{"compound": "Hf4Ru5Li", "space_group": "#123", "system": "on the lattice of Hf4Ru5Zn", "method": "DFT-PBEsol", "remark": "doubtful: the average over energy may be far from the value at the Fermi level itself, and can even change the other way", "density of electronic states g(E) within roughly 0.2 eV on either side of the Fermi level [states/eV per atom]": 0.701}
{"compound": "BaCrO4", "space_group": "I41/a", "system": "at 2.5 GPa", "method": "DFT-r2SCAN", "theoretical VBM–CBM gap [eV]": 2.70, "experiment": "BaCrO4 (Pnma) at ambient pressure: band gap 2.63 eV"}
{"compound": "Ag2HfTeO6", "space_group": "#225", "method": "PET-OMat-S+D3(BJ) (machine-learned potential)", "incompressibility [GPa]": 179}
{"compound": "RhPdO2 delafossite", "system": "-2.4% uniaxial strain along [0001]", "method": "DFT-r2SCAN", "lattice parameter along the a axis [angstrom]": 3.073, "length of lattice vector c [angstrom]": 17.67, "density ρ [g cm⁻³]": 8.320, "average nearest-neighbor distance ⟨dNN⟩ [angstrom]": 1.984, "d_min(Pd–first shell) [angstrom]": 1.971, "longest Pd bond length in the first coordination shell [angstrom]": 1.971, "experiment": "unstrained RhPdO2 (R-3m): a = 3.024, c = 18.096 Å (295 K, powder X-ray diffraction)"}
{"compound": "IrGa4Al", "space_group": "#140", "system": "-2.4% biaxial strain in the (001) plane", "method": "DFT-r2SCAN", "remark": "doubtful: the average over energy may be far from the value at the Fermi level itself, and can even change the other way", "density of electronic states g(E) within roughly 0.4 eV on either side of the Fermi level [states/eV per atom]": 0.361}
{"compound": "Ba2Au4GaGe3", "space_group": "P-4m2", "method": "DFT-PBEsol", "formation enthalpy [eV atom⁻¹]": -0.57}
{"compound": "Cu2CdSnSe4", "space_group": "#25", "system": "+3% shear strain between [001] and [010]", "method": "DFT-PBEsol", "density of electronic states g(E) within roughly 0.2 eV on either side of the Fermi level [states/eV per atom]": 0.098, "elastic strain energy [meV/atom]": 1.913, "shearing stress (τ) [GPa]": 0.846}
{"compound": "Ti2ZrRuN4", "space_group": "#187", "method": "DFT-PBEsol", "lowest optical phonon frequency at Γ (imaginary shown as negative) [cm⁻¹]": -215.2}
{"compound": "Sr2AgO2Cl", "space_group": "#166", "method": "HSE06+BSE", "Eb^exc of the direct-exciton ground state [eV]": 1.272, "energy of the first bright exciton [eV]": 3.647, "lowest photon energy hν with α ≥ 10 μm⁻¹ [eV]": 3.690, "reflectivity at 589 nm [%]": 11.78, "real part of the complex refractive index at 589 nm": 2.045}
{"compound": "MgBeZn2Se4", "space_group": "#121", "method": "MACE-MPA-0 (machine-learned potential)", "single-crystal elastic constant C44 [GPa]": 37.46, "νH": 0.299, "longitudinal wave velocity of the polycrystalline aggregate [km s⁻¹]": 4.644, "polycrystalline shear wave velocity [km s⁻¹]": 2.488, "Debye temperature from elastic wave velocities [K]": 291.9}
{"compound": "Nb4VC3", "space_group": "#194", "method": "MACE-MPA-0 (machine-learned potential)", "single-crystal elastic constant C44 [GPa]": 60.78, "νH": 0.371, "longitudinal wave velocity of the polycrystalline aggregate [km s⁻¹]": 6.893, "polycrystalline shear wave velocity [km s⁻¹]": 3.118, "Debye temperature from elastic wave velocities [K]": 444.9}
{"compound": "ordered Cd2Ge0.5Si0.5O4", "space_group": "#10", "method": "evGW0@r2SCAN", "theoretical lowest direct bandgap [eV]": 2.277}
{"compound": "Ag2GeS3", "space_group": "#36", "system": "-2.4% uniaxial strain along [010]", "method": "DFT-HSE06", "theoretical lowest direct bandgap [eV]": 1.890, "elastic strain energy [meV/atom]": 2.037, "uniaxial stress (tension positive) [GPa]": -1.150, "experiment": "unstrained Ag2GeS3 (Cmc21): smallest direct gap 2.13 eV (powder, UV-vis diffuse reflectance)"}
{"compound": "In2Al3P5", "space_group": "R3m", "method": "DFT-PBEsol", "formation enthalpy [eV atom⁻¹]": -0.40}
{"compound": "Ir4HgTl3", "space_group": "#123", "method": "DFT-PBEsol", "volume [Å3/atom]": 17.3}
{"compound": "WV2C", "space_group": "Cmcm", "system": "+3% uniaxial strain along [100], other dimensions held", "method": "OFR2", "density of electronic states g(E) within roughly 0.2 eV on either side of the Fermi level [states/eV per atom]": 0.486}